{"compound": "rhombohedral ZrTi3S8", "space_group": "R-3m", "method": "PBEsol", "G_H [GPa]": 31.02, "Young's modulus E in the Hill approximation [GPa]": 76.99, "highest zone-center phonon frequency of the computed cell [cm-1]": 371.5, "Hill-averaged Poisson ratio": 0.241, "polycrystalline longitudinal elastic wave velocity v_l [km s⁻¹]": 5.120, "transverse sound velocity v_t of the polycrystalline aggregate [km s⁻¹]": 2.990}
{"compound": "rutile HfO2", "space_group": "P42/mnm", "method": "PBEsol", "remark": "without LO-TO splitting", "highest phonon wavenumber at q = 0 (without LO–TO splitting) [cm-1]": 799, "expt.": "HfO2 (P21/c): highest zone-centre phonon 773 cm⁻¹ (Raman scattering)"}